{"formula": "As3 Co2 Cu3 Ni1", "sg": "C2/m, #12", "xc": "r²SCAN+rVV10", "volume [Å³ per atom]": 12.6}
{"formula": "T′-Nd2CuO4", "sg": "I4/mmm, #139", "xc": "DFT (r2SCAN)", "volume [Å³ per atom]": 13.7, "lab value": "volume = 13.57 Å³/atom (293 K, diffraction)"}
{"formula": "Co3 Mn2(01-18) slab", "sg": "R-3m, #166", "xc": "DFT (r2SCAN)", "surface energy [J/m²]": 2.09}
{"formula": "CaC2As2", "sg": "Pmmm", "xc": "DFT (r2SCAN)", "density [g/cm³]": 3.71, "energy above competing phases [meV/atom]": 717, "cohesive energy [eV/atom]": 4.42, "states at Fermi level [per eV per atom]": 0.21}
{"formula": "C1 Sb3", "sg": "P-3m1, #164", "xc": "r²SCAN+rVV10", "volume [Å³ per atom]": 26.0}
{"formula": "Ag2SbXeF11", "sg": "C2/c", "xc": "hybrid DFT (HSE06)", "calculated least direct gap [eV]": 1.18}
{"formula": "O2 Sr1 Zn1", "sg": "Cmcm, #63", "xc": "r²SCAN+U", "energy of formation [eV per atom]": -2.39}
{"formula": "Fe1 In1 Ir1 S5", "sg": "C2/m, #12", "xc": "r²SCAN+rVV10", "net moment [μB per atom]": 0.00}